First-principles data

DFT-PBEsol predicts that BaTeI in Immm has a hole mass (harmonic mean over directions) of 1.242 m_e. DFT-HSE06 predicts that Y2ScRh3 in P4/mmm has an energy of formation of -1.09 eV per atom. HISS predicts that Zr5TaSi4 in P4/m has a density of states within about 0.2 eV of the Fermi level of 0.463 states/eV per atom. SG4 predicts that WCu in P4/mmm (in the unit cell of WIr) has a density of states within about 0.2 eV of the Fermi level of 0.765 states/eV per atom, a mean Fermi velocity of 4.567 10⁵ m/s, a Drude plasma energy (mean over directions) of 6.185 eV, a Drude plasma energy (in the basal plane) of 6.809 eV, a Drude plasma energy (along c) of 4.693 eV and a resistivity times mean free path, ρλ (mean over directions) of 8.035 10⁻¹⁶ Ω m². HSE03 predicts that TaNiGa in P-62m has a density of states within about 0.2 eV of the Fermi level of 0.294 states/eV per atom. As measured, unstrained NiSi (Pnma) has a band gap of 0 eV (a metal, no gap). HSE12s predicts that MnP-type NiSi in Pnma (+4.5% biaxial strain in the (001) plane) (remark: doubtful: it relaxed to a cell whose proportions differ from the given one's by over 8%) has a calculated band gap of 0.00 eV. DFT-HSE06 predicts that HfRh2Pd in P4/mmm has a calculated band gap of 0.00 eV. optB86b-vdW gives ZrTi3Ta4Si4 in Amm2 a density of states within about 0.4 eV of the Fermi level of 0.598 states/eV per atom. DFT (LDA) predicts that SrGaP in P4/nmm has a density of states within about 0.2 eV of the Fermi level of 0.234 states/eV per atom. r2SCAN+D3(BJ)-ATM predicts that RbCsAuBi in Ama2 (remark: doubtful) has a mean electronic relative permittivity of 7.254 and a long-wavelength refractive index (mean over directions) of 2.693. DFT-r2SCAN predicts that Sc2GaAlN4 in C2/m (at 8 GPa) has a calculated smallest direct gap of 2.039 eV. r2SCAN+D3(BJ)-ATM gives Ba3GeO5 in P-43m (remark: without LO-TO splitting) a top optical phonon of 750 cm⁻¹. DFT-r2SCAN predicts that ordered SrAl0.5In1.5 in Cm has an energy of formation of -0.52 eV per atom. DFT-HSE06 predicts that WSe3 in Pbcm has a volume of 46.5 Å³ per atom. PET-OMat-S (machine-learned potential) gives NiPdCu8In2 in Immm an energy of formation of -0.02 eV per atom. DFT-HSE06 gives InZn2 in R-3m an energy of formation of 0.18 eV per atom. DFT-r2SCAN gives Ir4Tl4AlB in C2/m a volume of 17.8 Å³ per atom. DFT-HSE06 predicts that Hf2Ti2CN3 in Pmmm (remark: doubtful: it includes the strain energy of another functional's geometry) has an energy of formation of -1.61 eV per atom. PET-OMAD-S (machine-learned potential) gives ordered YSc0.5Al0.5N2 in R3m an energy of formation of -1.66 eV per atom. DFT-r2SCAN gives Sn2Pb3Si3 in Cmm2 (-1% biaxial strain in the (001) plane) a calculated band gap of 0.00 eV. Experiment gives MgWO4 (wolframite, P2/c) a band gap of 4.06 eV (direct, optical absorption). DFT-r2SCAN predicts that magnesium wolframate in I4_1/a has a calculated band gap of 3.45 eV. DFT-HSE06 predicts that MoRu3Cu2 in P4/mmm has a density of states within about 0.2 eV of the Fermi level of 1.029 states/eV per atom. DFT (LDA) gives AlB2-type magnesium diboride in P6/mmm (under uniaxial strain of +3% in the [11-20] direction, other dimensions fixed) a density of states within about 0.2 eV of the Fermi level of 0.236 states/eV per atom, a mean Fermi velocity of 8.338 10⁵ m/s, an energy relative to the unstrained cell of 11.16 meV/atom and a uniaxial stress, positive in tension of 12.61 GPa. mBEEF gives ordered AlTe0.5Se0.5 in R3m (remark: doubtful: it includes the strain energy of another functional's geometry) an energy of formation of -0.62 eV per atom.